First-principles data

C15H10O2 (#2), at a pressure of 1.5 GPa
functional: r²SCAN+D3(BJ)
volume: 8 Å³/atom
lab value: C15H10O2 (P-1) at ambient pressure: volume = 9.78 Å³/atom (296 K, diffraction)

W3Mo4 (#42), uniaxially strained by +1.6% along [001]
functional: DFT-r2SCAN
volume: 16 Å³/atom

Sc4IrCoPt2 (#166)
functional: MACE-MPA-0 (machine-learned potential)
volume: 17 Å³/atom

Pb3Hg4STe6 (R3m)
functional: DFT-PBEsol
volume: 38 Å³/atom